B₂PAs (Pmc2₁, No. 26), under biaxial strain of +2.4% in the (001) plane, other dimensions fixed by DFT (PBEsol) (remark: without LO-TO splitting) => top optical phonon 742 cm-1
Mg₅STe₄ (I-4m2, No. 119) by r2SCAN meta-GGA => volume 31 Å³/atom
Hf2SnPbO8 (C2) by MACE-MPA-0 (machine-learned potential) (remark: doubtful) => shear modulus (Hill average) 38.46 GPa, Young's modulus (Hill average) 107.4 GPa, highest zone-centre vibration of the computed cell 650.5 cm⁻¹, Poisson's ratio (Hill average) 0.396, longitudinal speed of sound in a polycrystal 4.882 km/s, transverse speed of sound in a polycrystal 2.027 km/s
AgScS₂ (P-4m2, No. 115) by BEEF-vdW => mean electron mass 1.62 m_e
Mg₂Cd₅S₇ (R3m, No. 160) by PBEsol+D3(BJ) => volume 24 Å³/atom
D022 TaNi3 (I4/mmm), -2.4% biaxial strain in the (100) plane by r2SCAN meta-GGA => volume 12 Å³/atom; vs experiment: unstrained TaNi3 (I4/mmm): volume 12.26 Å³/atom (diffraction)
BaSrZn (P4/mmm), on the lattice of BaCaZn by HSE06 hybrid DFT => density of states within about 0.2 eV of the Fermi level 0.754 states/eV per atom
Sc2TeS2 (Cc) by PET-OMAD-S (machine-learned potential) => energy of formation -1.7 eV/atom
Pt₄Hg (R-3m, No. 166) by DFT (PBEsol) => lowest optical phonon at the zone centre (negative if imaginary) 37.65 cm⁻¹
H2AlBr5 (P1) by DFT-LDA => computed smallest direct gap 3.825 eV
1T-HfS₂, +1.5% (0001) biaxial strain by r2SCAN+D3(BJ) => lowest optical phonon at the zone centre (negative if imaginary) 154.6 cm⁻¹, mean lattice thermal conductivity at 300 K 12.11 W/(m K), lattice thermal conductivity across the c axis at 300 K 16.88 W/(m K), lattice thermal conductivity along the c axis at 300 K 2.571 W/(m K), mean lattice thermal conductivity at 300 K with a single isotope of each element 12.19 W/(m K)
SnS₂ (Pbca, No. 61) by HSE06 hybrid DFT => computed band gap 0.9 eV; vs experiment: SnS2 (CdI2 type, P-3m1): band gap 2.21 eV (indirect, optical absorption)